First-principles data

With PBE+U, we obtain for FeSrKO3 (Cmce, No. 64) a calculated E_g sampled on the k-grid (possibly larger than the full-zone gap, set to 0 when less than 0.1 eV) of 3.13 eV.
Calculations on anti-Ruddlesden–Popper Ca4As2O (I4/mmm, No. 139) (ε_[001] = +1%, uniaxial) with PBE yield a calculated minimum direct band gap of 1.405 eV.
Calculations on Hf2FeAgO6 (R3, No. 146) with PBE (remark: doubtful) yield a hole effective mass m_h* harmonically averaged over directions of 2.642 m₀.
With RPBE, we obtain for TaSiC2 (Pm, No. 6) an average DOS within approximately ±0.4 eV of the Fermi level of 0.266 states/eV per atom.
Calculations on WRuN (P4/nmm) (+2.4% uniaxial strain along [100], other dimensions held) with r2SCAN yield an average DOS within approximately ±0.2 eV of the Fermi level of 0.698 states/eV per atom, a strain energy E_s of 12.69 meV per atom and a uniaxial stress σ (positive in tension) of 14.15 GPa.
Experimentally, SnO2 (P42/mnm) has a volume of 11.91 Å³/atom (diffraction). Calculations on SnO2 (I4/m) with rigid-ion Morse (force field) yield a volume of 14 Å³/atom.
Calculations on ordered Sn0.2Si0.8C (P3m1, No. 156) ((0001)-plane biaxial strain: +1.6%, cell clamped out of plane) with PBE0@PBE yield a calculated minimum direct band gap of 3.927 eV.
With rev-vdW-DF2, we obtain for Hf8C5 (R-3m, No. 166) (remark: doubtful: it includes the strain energy of another functional's geometry) a formation enthalpy of -0.9 eV/atom.
Calculations on emplectite (BiCuS2) (ε_[100] = +1.5%, uniaxial) with PBE yield a maximum first-shell bond length around bismuth of 2.708 angstrom and a mean ε_trans of -0.394 %.
With SCAN, we obtain for ordered Al0.5In0.5Sb (P-4m2, No. 115) (ε_[001] = +0.75%, uniaxial) a calculated E_gap of 0.8 eV.
Calculations on InGaO3 (P63/mmc, No. 194) (same cell size and shape as ScInO3) with PBE (remark: without LO-TO splitting) yield a highest Γ-point phonon frequency of 524 1/cm.
Calculations on InTaS2 (P63/mmc, No. 194) with PBEsol yield an average DOS within approximately ±0.2 eV of the Fermi level of 0.401 states/eV per atom.